DFT results

## AlNSc2 (P63/mmc, no. 194)
DFT (r2SCAN) results
net magnetic moment: 0.0 μB per atom

## Al9Bi2CaSb7Te (R3m, no. 160)
DFT (r2SCAN) results
computed band gap: 1.0 eV

## Sb2Te3Zn4 (P-4, no. 81)
r2SCAN+rVV10 results
formation energy: -0.3 eV per atom

## PtS4Se4Sn3 (P-3m1, no. 164)
r2SCAN+rVV10 results
density: 5.90 g/cm³
energy above competing phases: 60 meV/atom
cohesive energy: 3.74 eV/atom

## silicon monotelluride(010) (Cmc21, no. 36)
r2SCAN+D4 results
surface energy: 0.1 J/m²

## CaSnN2 (R-3m), wavelength: 355, thickness: 2000, diameter: 50, bias: 3, gap: HSE06, bands: semilocal, electron mobility: 240, hole mobility: 23, shift: 0.3
a photodiode's simulation (drift-diffusion from r2SCAN+rVV10 and HSE06, with an input set by hand) results
remark: with an input set by hand
photodiode bandwidth: 6.25 GHz
quantum efficiency at 355 nm: 96 %
bandwidth-efficiency product: 6.03 GHz
saturation current density: 1130.0 A/cm²

## As4Cd2SiSn (I-4, no. 82), wavelength: 850, thickness: 800, diameter: 10, bias: 2.8, gap: HSE06, bands: hse06
AMSET (on HSE06's bands) results
mobility of electrons in the photodiode: 3734.9 cm²/(V s)
mobility of holes in the photodiode: 193.5 cm²/(V s)

## La2CuSbS5 (Pnma)
r2SCAN+rVV10 results
volume: 22 Å³ per atom

## Pd3Se4Y (Pm-3n, no. 223)
DFT (r2SCAN) results
shear modulus: 21 GPa
Young's modulus: 58 GPa

## Tl2CaSiO4 (C2221)
hybrid DFT (HSE06) results
computed least direct gap: 3.71 eV
computed band gap with spin-orbit coupling: 3.32 eV

## CoFe3Pa2 (P63/mmc, no. 194)
DFT (r2SCAN) results
largest atomic moment: 2.43 μB
magnetisation: 0.74 T
size of the spin polarisation at Fermi level: 32 %
lead of parallel spins over the best other order: 11 meV per magnetic atom

## BaS4Tb2 (Pnma, no. 62)
r2SCAN+rVV10 with independent particles and HSE06's gap, at long wavelengths results
long-wave birefringence by independent particles: 0.050
long-wave refractive index by independent particles: 2.35

## HfOs2 (P63/mmc, no. 194)
DFT (r2SCAN) results
net magnetic moment: 0.0 μB per atom

## Au6Ra2Th (P6/mmm, no. 191)
isotropic Eliashberg theory in r2SCAN results
superconducting temperature by isotropic Eliashberg theory in r2SCAN: 0.9 K

## BaF4La2Se2 (I4/mmm, no. 139)
r2SCAN with the gap of HSE06, with independent particles results
film's extinction coefficient k at 193 nm: 1.71
film's refractive index n at 193 nm: 2.26

## Mg4RhCu (P4/nbm), spin-orbit: if heavy
phonons alone in r2SCAN, at 300 K results
phonon-limited resistivity at 300 K in r2SCAN, with any correction for spin-orbit coupling: 14.12 μΩ cm
mean free path of electrons at 300 K in r2SCAN, with any correction for spin-orbit coupling: 17.5 nm

## IrZnIn2 (P42/mnm), temperature: 300
DFT (r2SCAN) results
lattice thermal conductivity along c at 300 K by the Boltzmann equation in r2SCAN: 3.74 W/(m K)

## GaSSi (R-3m, no. 166), start: r²SCAN, carriers: electrons
G0W0@r2SCAN, with spin-orbit coupling where it matters, at 300 K results
density-of-states mass of the electrons by G0W0: 0.21 mₑ

## CaCo2O6Si (C2/m, no. 12)
DD-r2SCANH results
excess of the least direct gap over the band gap by DD-r2SCANH: 0.09 eV

## bismuth(III) oxide (Cmc21, no. 36)
hybrid DFT (HSE06) results
volume: 20 Å³ per atom
measured: Bi2O3 (P-421c): volume 16.88 Å³/atom (diffraction)

## MoReB4 (P-6m2), (10-11) surface
DFT (r2SCAN) results
surface energy: 3.5 J/m²

## InKSb4 (Pnma, no. 62), temperature: 300
Boltzmann equation in PET-MAD, on a structure that the potential relaxed and DFT didn't results
mean lattice thermal conductivity at 300 K by the Boltzmann equation in a learned potential: 1.09 W/(m K)
lattice thermal conductivity in its best direction at 300 K by the Boltzmann equation in a learned potential: 2.17 W/(m K)
lattice thermal conductivity in its worst direction at 300 K by the Boltzmann equation in a learned potential: 0.50 W/(m K)
ratio of the best direction's lattice thermal conductivity to the worst's at 300 K by the Boltzmann equation in a learned potential: 4.33
mean lattice thermal conductivity with one isotope of each element at 300 K by the Boltzmann equation in a learned potential: 1.09 W/(m K)
mean width of the phonons, as a share of their frequency, at 300 K by the Boltzmann equation in a learned potential: 2.10 %

## Ba4GaAl5WO16 (I-4m2)
DFT (r2SCAN) results
volume: 17 Å³ per atom

## HfO6Ta2 (P42/mnm, no. 136)
r2SCAN, harmonic results
lowest optical phonon at Γ (negative if imaginary) by r2SCAN: -226 cm⁻¹
highest phonon at Γ without the LO shift by r2SCAN: 864 cm⁻¹
lowest phonon among the waves that double the cell (negative if imaginary) by r2SCAN: -214 cm⁻¹
most imaginary phonon (negative, or 0 if there is none) by r2SCAN: -226 cm⁻¹
top of the phonon spectrum by r2SCAN: 891 cm⁻¹